compound & space group & system & experimental value & functional & remark & result \\
\hline
beta′-MoO3 & - & (001)-oriented surface & MoO3 (Pnma): ionisation energy 9.5 eV & r2SCAN meta-GGA & - & E_vac − E_VBM 8.03 eV \\
orthorhombic Pd8InBi2 & Immm & - & - & the bands' velocities (r²SCAN, with PBEsol's spin-orbit correction) & - & plasma frequency (r2SCAN, with any SOC correction) 3.92 eV \\
hexagonal Ti4C3S & P63/mmc & - & - & r2SCAN meta-GGA & - & volume 11.3 Å³/atom \\
monoclinic CuBeGaSe3 & Cm & - & - & Boltzmann equation in the hybrid HSE06 & - & off-diagonal fraction κ_OD/κ_L at 300 K from phonon Boltzmann transport at the HSE06 level 0.73 %; κ_L anisotropy (max/min) at 300 K from the HSE06 phonon BTE 1.28; HSE06-BTE phonon thermal conductivity at 300 K, minimised over all directions 8.58 W/(m K); HSE06-BTE average phonon linewidth normalized by frequency at 300 K 1.38 %; κ_l,avg (HSE06, T = 300 K) 9.7 W/(m K) \\
tetragonal CuCr2O4 & I41/amd & - & - & r²SCAN+U & - & lowest zone-center optical phonon frequency 50 cm⁻¹ \\
orthorhombic V3GaC & Cmcm & - & - & phonons alone in r²SCAN, at 300 K & - & electron MFP at 300 K (r²SCAN, incl. SOC correction if any) 2.7 nm; intrinsic (phonon-limited) resistivity ρ_e-ph at T = 300 K (r²SCAN plus SOC correction, if any) 72.16 micro-ohm cm \\
AlGe2Sb & I-42d & - & - & r²SCAN+rVV10 & - & minimum Grüneisen parameter of zone-center modes above 50 cm⁻¹ -2.00; mode Grüneisen parameter of the highest-frequency zone-center phonon 1.23; pressure coefficient of the highest-frequency Raman mode 7.53 cm⁻¹ per GPa; pressure coefficient dν/dP of the highest optical mode at Γ 7.53 cm⁻¹ per GPa; highest zone-centre vibrational wavenumber excluding the longitudinal-optical (LO) shift 373 cm⁻¹; B (hydrostatic compression) 61 GPa \\
monoclinic Cs2HgI4 & P21/m & - & Cs2HgI4 (P21): volume 50.80 Å³/atom (diffraction) & r²SCAN+rVV10 & - & volume 47.2 Å³/atom \\
V5Te8 & C2/m & - & - & r²SCAN+rVV10, from the optical spectrum & - & ω_p,intra 1.17 eV \\
Rb2Cd3In & Pmma & - & - & r2SCAN meta-GGA & - & E_f -0.11 eV atom⁻¹ \\
Hf2NbGe2 & P4/mbm & - & - & r²SCAN, from the optical spectrum & - & ω_p,intra 3.55 eV \\
orthorhombic La4GeTe3 & Cmmm & - & - & r2SCAN meta-GGA & - & incompressibility 56 GPa \\
orthorhombic BaNd2NiO5 & Immm & - & volume 14.70 Å³/atom (diffraction) & r²SCAN+U & - & volume 14.9 Å³/atom \\
hexagonal CaCdSn & P-62m & - & - & r2SCAN meta-GGA & - & density 5.67 g/cm³; E_compound − E_competing phases 14 meV/atom; cohesive energy per atom 2.72 eV atom⁻¹; total density of states (TDOS) at E_F 0.11 per eV per atom \\
cubic Mo6ZnSi & Pm-3 & - & - & r2SCAN meta-GGA & - & density 9.42 g/cm³; E_compound − E_competing phases 3 meV/atom; cohesive energy per atom 5.16 eV atom⁻¹; total density of states (TDOS) at E_F 0.40 per eV per atom \\
orthorhombic Fe5Ni & Cmmm & (110)-oriented surface & - & r2SCAN meta-GGA & - & surface energy σ 2.60 J m-2 \\
β-Sr2SiO4 & P21/c & - & - & HSE06 hybrid DFT & - & theoretical electronic band gap 6.31 eV \\
Mn3WO6 & R-3 & - & Mn3WO6 (Ni3TeO6-type, R3): ordered moment 4.4 μB (for Mn, 5 K, neutron powder diffraction) & r²SCAN+U+rVV10 & the magnetic order is undecided & largest atomic magnetic moment 4.13 Bohr magnetons; magnetization 0.00 T; min(E_non-FM) − E_FM -15 meV per magnetic atom \\
orthorhombic Ti2Sn3O10 & Cmmm & - & - & r2SCAN meta-GGA & - & high-frequency dielectric constant ε_∞ (r2SCAN) 4.98 \\
monoclinic AgCuHgSiS4 & Pc & temperature: 300 & - & HSE06 hybrid DFT & - & κ_L along the highest-κ_L direction (BTE, HSE06, 300 K) 1.08 W/(m K); direction-averaged LTC in the isotopically pure limit at 300 K (phonon BTE at the HSE06 level) 0.93 W/(m K); proportion of heat-carrying phonon scattering due to 4-phonon interactions at 300 K (Peierls-Boltzmann equation, HSE06 hybrid functional) 25.5 %; MFP below which phonons contribute 50% of κ_lat at 300 K (HSE06, BTE) 66.3 nm; κ_lat (a axis, 300 K, HSE06 BTE) 1.08 W/(m K); κ_L along b at 300 K (BTE, HSE06) 0.81 W/(m K) \\
cubic MgMo2O4 & Fd-3m & - & - & r²SCAN+U+rVV10 & - & shear modulus 41 GPa; Young's modulus 113 GPa \\
CoAl2O4 spinel & - & - & - & r²SCAN+U & - & volume 9.5 Å³/atom \\
tetragonal Ag2MgGeSe4 & I-4 & - & - & r2SCAN meta-GGA & - & incompressibility 51 GPa \\
monoclinic Na2CuGaO4 & P2/m & element: Ga & - & r²SCAN+U, harmonic & - & RMS displacement of Ga along one axis at 298 K (r2SCAN+U) 0.079 Å \\